Computed values

BaHfO6SnSr (space group Pmmm) by PBEsol+U (remark: doubtful) -> hole conductivity effective mass (directional harmonic mean) 1.155 mₑ
AlAsAuI (space group R3m) by PET-MAD-S 1.6 (machine-learned potential) -> volume 27.6 A^3/atom
AuBe5-type ZrNi5 (space group F-43m), -1.2% biaxial strain in the (111) plane by GGA-PBE -> computed energy gap 0.00 eV; vs observed: unstrained ZrNi5 (AuBe5 type, F-43m): band gap 0 eV (a metal, no gap)
Pb2SnTiO6 (space group R3m) by r²SCAN -> E_form -2.09 eV per atom
Al2AsP (space group P3m1), +3% biaxial strain in the (10-10) plane by GGA-PBEsol (remark: without LO-TO splitting) -> maximum zone-center phonon frequency (no LO-TO splitting) 397 cm-1
Ga3AlPAs3 (space group Cm) by GLLB-SC -> computed E_g^dir 1.716 eV
RbLaS2 (space group R-3m), -1% biaxial strain in the (0001) plane by GGA-PBE -> strain perpendicular to the (0001) plane 0.724 %
BaMgO7Te2 (space group Ama2), +1.5% uniaxial strain along [100] by LAK -> CBM effective mass 1.00 mₑ
InGa6Sb7 (space group R3m) by PET-OMAD-S (machine-learned potential) -> elastic constant C44 21.62 GPa, VRH Poisson's ratio 0.277, estimated Vickers hardness (empirical correlation) 3.666 GPa, isotropic aggregate V_P 3.750 km s⁻¹, polycrystalline shear wave velocity 2.083 km s⁻¹, Debye temperature Θ_D from the average sound velocity 223.9 K
Si3CGe2 (space group P3m1) by GFN1-xTB (tight binding) -> volume 18.9 A^3/atom
zinc-blende cobalt mononitride by r²SCAN -> electronic density of states near the Fermi level (within about 0.2 eV) 0.686 states/eV per atom, mean magnitude of the group velocity on the Fermi surface 5.254 10⁵ m/s
CaFeH3 (space group Pm-3m) by GGA-PBEsol -> largest local spin magnetic moment μ_spin 0.922 μB, G_VRH 73.24 GPa, Hill-averaged Young's modulus 177.2 GPa, elastic constant C11 221.6 GPa, elastic constant C12 41.92 GPa, elastic constant C44 63.86 GPa
cadmium chloride (space group Pnnm) by rSCAN -> computed energy gap 3.41 eV; vs observed: CdCl2 (phase not stated): band gap 6.7 eV (35 K, approximate, onset of interband transition above exciton peak, reflectance)
bcc titanium by GGA-PBE -> volume 17.2 A^3/atom; vs observed: volume 17.68 Å³/atom (298 K, diffraction)
ZrMn6GaSn5 (space group P-6m2) by GGA-PBE -> cell length a 5.343 angstrom, unit-cell edge length c 8.880 angstrom
zinc-blende SnC (space group F-43m) by r²SCAN0 -> computed energy gap 2.45 eV
hexagonal close-packed rhodium, +1.6% uniaxial strain along [11-20] by PET-OMat-S (machine-learned potential) -> lowest optical phonon frequency at Γ (imaginary shown as negative) 134.9 cm-1
rock-salt TaC (space group Fm-3m), +3% uniaxial strain along [001], other dimensions held by GGA-PBE -> electronic density of states near the Fermi level (within about 0.2 eV) 0.327 states/eV per atom, mean magnitude of the group velocity on the Fermi surface 9.350 10⁵ m/s, tension-positive uniaxial stress 19.52 GPa
silver indium sulfide (space group P3m1) by GGA-PBEsol -> volume 24.1 A^3/atom; vs observed: AgInS2 (R-3m): volume 19.76 Å³/atom (diffraction)
AlCu2Ni (space group P2/m), +1% biaxial strain in the (001) plane by GGA-PBE -> volume 12.3 A^3/atom
HfNbO6Sr2 (space group Pmmm) by MACE-MPA-0 (machine-learned potential) -> volume 13.9 A^3/atom
titanium orthosilicate (space group F-43m) by LDA -> CBM effective mass 3.30 mₑ
ScGaN2 (space group R-3m), on the lattice of ScInN2 by LDA (remark: without LO-TO splitting) -> maximum zone-center phonon frequency (no LO-TO splitting) 542 cm-1
W4GaS8 (space group F-43m), +1.5% biaxial strain in the (001) plane by GFN1-xTB (tight binding) (remark: doubtful: the average over energy may be far from the value at the Fermi level itself, and can even change the other way) -> electronic density of states near the Fermi level (within about 0.4 eV) 0.346 states/eV per atom
Ge4Ni4Pd3Si (space group I4mm), +2% biaxial strain in the (001) plane by WC -> electronic density of states near the Fermi level (within about 0.4 eV) 0.440 states/eV per atom, strain energy 6.943 meV atom⁻¹, average in-plane stress (tensile positive) 3.959 GPa
TiV (space group Cmmm), on the lattice of TiNb by LDA+SOC -> net magnetization 0.00 Bohr magnetons per atom
CCrSiZr (space group R3m), on the lattice of TiCrCSi by GGA-PBEsol -> electronic density of states near the Fermi level (within about 0.2 eV) 0.770 states/eV per atom, mean magnitude of the group velocity on the Fermi surface 2.443 10⁵ m/s
Cu3In2Ni3 (space group R-3m) by GGA-PBEsol -> electronic density of states near the Fermi level (within about 0.2 eV) 0.568 states/eV per atom
Cu2F5Na3 (space group I4/mmm) by GGA-PBEsol (remark: doubtful: the gap is so narrow that the bands may be inverted) -> CBM effective mass 0.86 mₑ
Ga2InN2Sb (space group P3m1) by rev-vdW-DF2 -> volume 18.3 A^3/atom
Co3Fe2Pt3 (space group P4mm) by GGA-PBEsol -> volume 12.5 A^3/atom
Zn2Bi (space group I41/amd) by r²SCAN (remark: doubtful: it includes the strain energy of another functional's geometry) -> E_form 0.26 eV per atom